We ran r²SCAN on NaAuSe [F-43m] (in the NaAgSe lattice) and found that its mean distance to the nearest neighbour is 2.814 Å and its mean distance from the Au site to its 4 nearest neighbours is 2.814 Å. We ran rMS-RPBEl on Sc3Ti3Ru2Al4 [I4/mmm] and found that its density of states within about 0.4 eV of the Fermi level is 0.752 states/eV per atom. We ran rVV10 on HfTaSe4 [C2/m] and found that its volume is 24.2 Å³ per atom. When Li4NCl [R-3m] (under biaxial strain of +0.5% in the (0001) plane) is calculated with PBEsol, the electron effective mass is 0.43 electron masses. When AuPbBi [F-43m] is calculated with PBEsol, the lowest optical phonon at the zone centre (negative if imaginary) is 73.69 cm⁻¹. When Ta3TiMo2 [P4/mmm] is calculated with EAM (force field), the volume is 17.1 Å³ per atom. We ran r2SCAN+SOC on RuIr3 [I4/mmm] and found that its formation energy is -0.04 eV per atom. When Zr3Cu2AuGa3Sn3 [P-1] is calculated with r²SCAN, the bulk modulus is 112 GPa. We ran LDA on Nb6WPt [I4/mmm] and found that its density of states within about 0.2 eV of the Fermi level is 0.771 states/eV per atom. When Na2MgHgF6 [R3] is calculated with LDA, the theoretical band gap is 2.84 eV. We ran GW (G0W0 from r2SCAN) on NaBiHf2O6 [Imm2] (uniaxially strained by -1% along [001]) and found that its theoretical band gap is 4.25 eV. When K2MgSiS4 [I-42m] is calculated with PBEsol, the bulk modulus is 29 GPa. When Co2NiAl [P4/mmm] (uniaxially strained by -1% along [110]) is calculated with PET-OMat-S (machine-learned potential), the energy relative to the unstrained cell is 0.673 meV/atom and the uniaxial stress, positive in tension is -1.985 GPa. As measured, AlN (F-43m) has a highest zone-centre phonon of 646 cm⁻¹ (film, infrared spectroscopic ellipsometry). When aluminum nitride [P42/mnm] (under biaxial strain of -1% in the (110) plane) is calculated with PBEsol (remark: without LO-TO splitting), the highest zone-center phonon is 822 cm⁻¹. We ran PBEsol on pyrochlore Lu2Hf2O7 [Fd-3m] and found that its bulk modulus is 182 GPa. When Al7P2As3Sb2 [R3m] is calculated with r²SCAN, the theoretical smallest direct gap is 1.080 eV. When CdPd5As [P4/mmm] is calculated with MACE-MPA-0 (machine-learned potential), the lowest optical phonon at the zone centre (negative if imaginary) is 81.54 cm⁻¹. When Cd3Zn3SeTe5 [P3m1] (at 1 gigapascals) is calculated with r2SCAN0, the volume is 30.0 Å³ per atom. When In2Ga3Sb5 [I-4m2] is calculated with r²SCAN, the lowest optical phonon at the zone centre (negative if imaginary) is 37.83 cm⁻¹, the mean lattice thermal conductivity at 300 K is 12.83 W/(m K), the lattice thermal conductivity across the c axis at 300 K is 14.55 W/(m K) and the mean lattice thermal conductivity at 300 K with a single isotope of each element is 12.96 W/(m K). When Ca5AsP7 [Cm] is calculated with WC (remark: doubtful: it includes the strain energy of another functional's geometry), the formation energy is -0.94 eV per atom. We ran vdW-DF3-opt1 on W2Re2TeSSe6 [Pm] and found that its volume is 20.5 Å³ per atom. We ran PBEsol on InGa2AsBi2 [I-4m2] and found that its bulk modulus is 45 GPa. When calcium tin oxide [R3c] is calculated with r²SCAN, the theoretical smallest direct gap is 3.257 eV. We ran r²SCAN on KAlSiO4 [I-4] (under biaxial strain of +3.6% in the (110) plane) and found that its theoretical smallest direct gap is 5.010 eV.